DFT results

Within DFT-PBEsol, V3ZnCu in I4mm is found to have a phonon-limited resistivity at 300 K of 47.4 μΩ cm.

Within DFT-r2SCAN, monoclinic LuAs2P in Pm (lattice fixed to that of LaAs2P) is found to have a calculated band gap of 0.00 eV.

orthorhombic BaS2 (barium sulfide) in Immm ((010) biaxial strain, ε = +1.2%) was studied in WC, where its energy relative to the unstrained cell equals 2.149 meV/atom and its mean in-plane stress, positive in tension equals 0.959 GPa.

tetragonal intermetallic SrTiPd2Al in I-4m2 was studied in rVV10, where its formation energy equals -0.55 eV per atom.

Within GFN1-xTB (tight binding), alpha-Si3N4 in P31c is found to have a volume of 11.4 Å³ per atom. Experiment gives it a volume of 10.49 Å³/atom (diffraction).

rhombohedral In7P3AsSb3 in R3m was studied in PET-MAD-S 1.6+D3(BJ) (machine-learned potential), where its elastic constant C44 equals 21.73 GPa, its Poisson's ratio (Hill average) equals 0.307, its Vickers hardness (empirical estimate) equals 3.653 GPa, its longitudinal speed of sound in a polycrystal equals 4.008 km/s, its transverse speed of sound in a polycrystal equals 2.117 km/s and its elastic Debye temperature equals 228.3 K.

Within HISS+SOC, monoclinic Ca2Si3O8 in C2/m is found to have a calculated smallest direct gap of 7.698 eV.

hexagonal SrHSCl in P6_3mc was studied in r2SCAN+rVV10, where its volume equals 25.3 Å³ per atom.